Calculated properties

Q: What does r2SCAN+rVV10 give for Ge<sub>4</sub>SiC<sub>3</sub> (space group Pmm2)?
A: The d<sub>max</sub> from Si to its first coordination shell is 1.931 angstrom.

Task: estimate the PET-OMat-S (machine-learned potential) result for TiMoCo<sub>6</sub> (space group P-6m2) (under an applied pressure of 4 GPa).
Answer: cell volume per atom 11.2 Å³/atom

Task: estimate the HSE06 result for Pd<sub>2</sub>Rh<sub>2</sub>Cu (space group Cmcm).
Answer: cell volume per atom 13.8 Å³/atom

Task: estimate the optB88-vdW result for rock-salt HgSe (space group Fm-3m) (under an applied pressure of 3 GPa).
Answer: mean density of states in a window of roughly ±0.2 eV centred on E<sub>F</sub> 0.537 states/eV per atom and Fermi-surface average of v<sub>F</sub> 6.625 10⁵ m/s

Q: What does rev-vdW-DF2 give for Ag<sub>2</sub>MoBr<sub>6</sub> (space group R-3) (+1% [11-20] uniaxial strain, lateral dimensions fixed)?
A: The magnetic moment is 0.22 μB per atom.

Task: estimate the HSE06 result for ordered Hf<sub>0.8</sub>Zr<sub>0.2</sub>Se<sub>1.6</sub>Te<sub>0.4</sub> (space group P3m1) (under an applied pressure of 4 GPa).
Answer: mean density of states in a window of roughly ±0.4 eV centred on E<sub>F</sub> 0.123 states/eV per atom

Task: estimate the HSE06+D3 result for C<sub>8</sub>H<sub>4</sub>As<sub>2</sub> (space group P2<sub>1</sub>/c).
Answer: mass density 1.837 g cm⁻³, mean nearest-neighbour (NN) spacing 1.258 angstrom, unit cell dimension a 4.495 angstrom, length of lattice vector b 9.714 angstrom, c 11.20 angstrom and ∠(a, c) of the conventional cell 112.5 °

Task: estimate the TM result for SiO2 (space group P6322) (-3% uniaxial strain along [1-100], other dimensions held).
Answer: calculated E<sub>g</sub>^dir 5.546 eV
In the lab, unstrained SiO2 (P42/mnm) shows an optical gap of 8.75 eV (single crystal, 290 K, optical absorption threshold).

Q: What does PBEsol give for ordered LiCNSe<sub>0.5</sub>S<sub>0.5</sub> (space group Pm)?
A: The mass density is 1.692 g cm⁻³, the mean nearest-neighbour (NN) spacing is 1.497 angstrom, the unit cell dimension a is 5.983 angstrom, the length of lattice vector b is 4.293 angstrom, the c is 7.357 angstrom and the ∠(a, c) of the conventional cell is 113.2 °.

Task: estimate the r2SCAN result for W<sub>2</sub>NbGe<sub>2</sub> (space group P4/mbm) (constrained to the Hf<sub>2</sub>NbGe<sub>2</sub> lattice).
Answer: mean density of states in a window of roughly ±0.2 eV centred on E<sub>F</sub> 0.815 states/eV per atom

Q: What does r2SCAN+SOC give for Ti<sub>4</sub>InN<sub>2</sub>S (space group P-6m2) (biaxially strained by +1.2% in the (11-20) plane)?
A: The mean density of states in a window of roughly ±0.2 eV centred on E<sub>F</sub> is 0.537 states/eV per atom.

Task: estimate the PET-OMat-S (machine-learned potential) result for V3Mn4Si (space group R-3m).
Answer: cell volume per atom 11.6 Å³/atom

Q: What does r2SCAN give for RhSn<sub>2</sub> (space group I4/mcm) ((001) plane strained biaxially by +2%, remaining dimensions unchanged) (remark: doubtful)?
A: The total energy per atom referenced to zero strain is 13.10 meV/atom.

Task: estimate the PBEsol result for ordered LaCo<sub>2</sub>In<sub>0.5</sub>Ga<sub>1.5</sub> (space group P-4m2).
Answer: mean density of states in a window of roughly ±0.2 eV centred on E<sub>F</sub> 0.643 states/eV per atom

Task: estimate the PET-OMat-S (machine-learned potential) result for Co<sub>2</sub>Cu<sub>4</sub>Al (space group R3m).
Answer: G<sub>Hill</sub> 56.85 GPa, Young's modulus (Voigt–Reuss–Hill average) 150.4 GPa, elastic tensor component C<sub>11</sub> 233.4 GPa, elastic tensor component C<sub>12</sub> 104.0 GPa, elastic tensor component C<sub>13</sub> 84.52 GPa and elastic tensor component C<sub>33</sub> 263.8 GPa

Q: What does optB86b-vdW give for C<sub>10</sub>H<sub>2</sub>CuF<sub>12</sub>O<sub>4</sub> (space group P-1)?
A: The max. atomic spin moment m<sub>s</sub> is 0.564 μ_B.